Calculations on In2GeSiO7 (space group Cm) with r2SCAN meta-GGA yield a computed lowest direct band-gap energy E_dir of 3.195 eV. With WC, we obtain for Co6PtNi (space group P-6m2) (+1% uniaxial strain along [11-20]) a net magnetization of 1.36 Bohr magnetons per atom. Calculations on IrMn (space group P4/mmm) with DFT (PBEsol) (remark: doubtful: the run may have ended in a false, metastable or unconverged electronic or spin state) yield a density of states within about 0.4 eV of the Fermi energy of 0.982 states/eV per atom and a maximum local spin moment of 2.028 Bohr magnetons. Calculations on NiCo2SiGe (space group P3m1) (+2.25% shear strain between [11-20] and [0001]) with PET-MAD-S 1.6 (machine-learned potential) yield an E_strain of 1.175 meV per atom and a shear stress of 1.447 GPa. Calculations on Cu2ClBr (space group P3m1) with DFT (PBEsol) (remark: doubtful: it includes the strain energy of another functional's geometry) yield a formation enthalpy of -0.35 eV atom⁻¹. With DFT (PBEsol), we obtain for iron digermanide (FeGe2) (space group Fmmm) (-2% biaxial strain in the (001) plane) (remark: doubtful) an E_strain of 11.93 meV per atom. Calculations on AgAuSn (space group I4/mmm) with r2SCAN meta-GGA yield a formation enthalpy of -0.07 eV atom⁻¹. Calculations on lanthanum orthotantalate (LaTaO4) (space group P-4m2) (on the lattice of YTaO4) with DFT (PBEsol) yield a hole effective mass (harmonic mean over directions) of 1.099 m₀. With GW (G₀W₀@PBE), we obtain for KNbO3 (space group Amm2) (started as Amm2) a computed VBM–CBM gap of 3.48 eV. With HSEsol, we obtain for YSc2InN4 (space group I-4m2) (+1.5% biaxial strain in the (001) plane, other dimensions held) a computed lowest direct band-gap energy E_dir of 1.799 eV. Calculations on phosphorus(III) iodide (PI3) (space group P63) with DFT-LDA (remark: without LO-TO splitting) yield an ω_max(Γ) of 279 cm⁻¹. Calculations on InGa2N3 (space group Cm) (+3% biaxial strain in the (001) plane, other dimensions held) with PET-OMat-S (machine-learned potential) yield an E_strain of 24.26 meV per atom and a mean in-plane stress (negative in compression) of 9.222 GPa. Calculations on CoCu3 (space group Pmmm) (+3% biaxial strain in the (001) plane, other dimensions held) with MEAM (force field) yield an E_strain of 22.15 meV per atom and a mean in-plane stress (negative in compression) of 9.253 GPa. Calculations on SiO2 (space group C2) (-1% uniaxial strain along [010]) with DFT (PBEsol) yield an E_strain of 0.396 meV per atom and an applied uniaxial stress (σ > 0 for tension) of -0.678 GPa. In the lab, Pb2OF2 (phase not stated) shows a density of 8.16 g/cm³ (tetragonal). With r2SCAN+rVV10, we obtain for Pb2OF2 (space group C2/m) a mass density of 7.991 g/cc, a mean nearest-neighbour distance of 2.229 Å, a cell length a of 9.178 Å, a unit-cell parameter b of 7.881 Å, a lattice constant c of 5.424 Å and a β angle of the conventional unit cell of 97.10 °. With r2SCAN meta-GGA, we obtain for Al3V3N8 (space group Pm) (+1.5% biaxial strain in the (100) plane) a computed lowest direct band-gap energy E_dir of 0.792 eV. Calculations on a sheet of WS2 (+0.5% biaxial strain in its plane) with PET-MAD-S 1.6+D3(BJ) (machine-learned potential) yield an E_strain of 0.918 meV per atom and an avg. in-plane σ_2D (tension > 0) of 0.999 N/m. Measurements on Ir (Fm-3m) at ambient pressure find a volume of 14.15 Å³/atom (diffraction). With GFN1-xTB (tight binding), we obtain for fcc iridium (at 1.5 GPa) an average volume per atom of 15.1 Å³ per atom. With RPBE, we obtain for Zr2CN (space group R-3m) (+0.5% biaxial strain in the (0001) plane) a density of states within about 0.2 eV of the Fermi energy of 0.263 states/eV per atom, a mean Fermi speed of 7.932 10⁵ m/s, an E_strain of 1.032 meV per atom and a mean in-plane stress (negative in compression) of 2.437 GPa. With rev-vdW-DF2, we obtain for K2TaNbO6 (space group R3m) (-2.25% biaxial strain in the (0001) plane) an average volume per atom of 12.7 Å³ per atom. With PET-MAD-S 1.6 (machine-learned potential), we obtain for AgCd2InS4 (space group Pmn21) (remark: without LO-TO splitting) an ω_max(Γ) of 316 cm⁻¹. With PET-OMAD-S (machine-learned potential), we obtain for Sr5Bi3 (space group P63/mcm) a formation enthalpy of -0.92 eV atom⁻¹. Calculations on Hf4N4SO (space group Cm) with SevenNet-0+D3(BJ) (machine-learned potential) (remark: without LO-TO splitting) yield an ω_max(Γ) of 810 cm⁻¹. Calculations on famatinite-type Ga3AlAs4 (+1.5% biaxial strain in the (100) plane) with r2SCAN meta-GGA yield an E_strain of 3.625 meV per atom and a mean in-plane stress (negative in compression) of 1.727 GPa. Calculations on Na6Cl5Br (space group Cmmm) (-1.5% biaxial strain in the (010) plane, other dimensions held) with DFT (PBE) (remark: doubtful) yield a hole effective mass (harmonic mean over directions) of 1.319 m₀. Calculations on a 2D sheet of Al4TeSe2S (+3% biaxial strain in its plane) with DFT-LDA yield a mean nearest-neighbour distance of 2.442 Å, a thickness between the outermost atoms of 5.013 Å, a d_min(Te–first shell) of 2.640 Å and a first-shell Te bond distance (max.) of 2.670 Å. With DFT-LDA, we obtain for Ba2YGaTe5 (space group Cmc21) (-3.6% uniaxial strain along [001]) a first-shell Ga bond distance (max.) of 2.710 Å and a mean transverse normal strain of 1.361 %. Calculations on NaCuSe (space group P4/nmm) (-2.4% uniaxial strain along [110]) with RPBE yield an E_strain of 1.448 meV per atom and an applied uniaxial stress (σ > 0 for tension) of -0.959 GPa. With DFT (PBEsol), we obtain for Ga2AlBP4 (space group Pm) a cell length a of 6.100 Å, a unit-cell parameter b of 3.654 Å, a lattice constant c of 6.396 Å, a mass density of 3.508 g/cc, a mean nearest-neighbour distance of 2.168 Å and a β angle of the conventional unit cell of 90.15 °. Calculations on YSc2Al3N6 (space group C2/m) with PET-OMAD-S (machine-learned potential) (remark: without LO-TO splitting) yield an ω_max(Γ) of 729 cm⁻¹. In experiments on SnO2 (P42/mnm), the volume is 11.91 Å³/atom (diffraction). Calculations on rutile SnO2 (space group P42/mnm) with BLYP yield an average volume per atom of 13.5 Å³ per atom. Calculations on Ge3Si11 (space group Imm2) (+3% uniaxial strain along [100]) with r2SCAN meta-GGA yield a conduction-band effective mass of 0.31 m₀.